## PZT 50/50 (space group Imm2)
SevenNet-l3i5+D3(BJ) (machine-learned potential) results
V/N: 13.7 Å^3/atom

## Ca2HfZrO6 (space group Fm-3m), at 3 GPa
DFT (r2SCAN) results
V/N: 13.5 Å^3/atom

## Lu2Si2O7 (space group Fd-3m), -1% uniaxial strain along [110]
DFT (PBEsol) results
V/N: 9.8 Å^3/atom
expt.: unstrained Lu2Si2O7 (C2/m): volume 12.51 Å³/atom (293 K, diffraction)

## WZ indium arsenide
DFT-LDA results
V/N: 27.4 Å^3/atom
expt.: InAs (F-43m): volume 27.79 Å³/atom (diffraction)